DFT results

| Formula | Space group | Case | Theory | Remark | Volume [Å³ per atom] | experiment |
|---|---|---|---|---|---|---|
| molybdenum gold oxide Mo₄Au₃O₁₂ | Im3̄, no. 204 | - | DFT-PBEsol | - | 11.7 | - |
| Sn₅SSe₃Te | I4mm, no. 107 | - | DFT-PBEsol | - | 27.0 | - |
| ZnTl2CdF6 | P4/mmm | at 3 GPa | DFT-HSE06 | - | 15.5 | - |
| Al₃GeN | Pm3̄m, no. 221 | under 12 GPa | DFT-r2SCAN | - | 12.5 | - |
| magnesium mercury sulfide MgHg₃S₄ | R3m, no. 160 | (0001) plane strained biaxially by +2.4% | DFT-r2SCAN | - | 25.9 | - |
| SrGeZnSb₂ | Cmc2₁, no. 36 | - | DFT-PBEsol | - | 26.3 | - |
| In₄Ga₂Te₃Se₃ | P3m1, no. 156 | (0001) plane strained biaxially by -1.2% | HSE06+D3 | - | 30.9 | - |
| Y₄OTe₅ | C2/m, no. 12 | - | MACE-MPA-0 (machine-learned potential) | - | 37.9 | - |
| PdCoO₂ delafossite | - | +1% strain applied along the [0001] axis | DFT-HSE06 | - | 10.2 | - |
| rock-salt tin(II) sulfide | Fm3̄m, no. 225 | - | DFT-PBEsol | - | 23.7 | volume 24.39 Å³/atom (diffraction) |
| zinc manganese tin oxide ZnMn₂SnO₆ | R3, no. 146 | treated as non-magnetic | DFT-PBEsol | - | 9.8 | - |
| Ac₂SeH₄ | R3̄m, no. 166 | - | TM | - | 17.0 | - |
| Sr2CuGaO3S | P4/nmm | - | DFT-HSE06 | - | 14.8 | - |
| intermetallic Cu₇PtAu | Imm2, no. 44 | (100) plane strained biaxially by +1.6% | PET-MAD-S 1.6 (machine-learned potential) | - | 13.0 | - |
| L12 LuPd₃ | - | - | rev-vdW-DF2 | - | 16.7 | volume 16.35 Å³/atom (diffraction) |
| C₁₄H₈ClNO₂ | P2₁2₁2₁, no. 19 | under 4.5 GPa | HSE06+D3(BJ) | doubtful: the cell isn't fully relaxed | 8.6 | C14H8ClNO2 (P212121) at ambient pressure: volume 10.99 Å³/atom (294 K, diffraction) |
| Si3C2Ge | C222 | at 9 GPa | PET-OMAD-S (machine-learned potential) | - | 12.6 | - |
| orthorhombic silicon disulfide | - | - | HSE06+D3 | - | 26.1 | volume 24.96 Å³/atom (diffraction) |
| intermetallic ScWCr | Imma, no. 74 | - | MACE-MPA-0 (machine-learned potential) | - | 16.7 | - |
| intermetallic MgCu₂Zn₆ | C2/m, no. 12 | - | DFT-PBEsol | - | 13.7 | - |
| C38-type manganese aluminum germanide | - | - | DFT-PBEsol | - | 14.4 | volume 15.15 Å³/atom (diffraction) |
| titanium gallium hydride TiGaH₆ | R3̄m, no. 166 | - | DFT-HSE06 | - | 6.4 | - |
| Cu₂ScIn₅P₄S₄ | I4̄2m, no. 121 | - | DFT-HSE06 | - | 23.6 | - |
| MnAl6 | Cmcm | - | DFT-r2SCAN | - | 14.9 | - |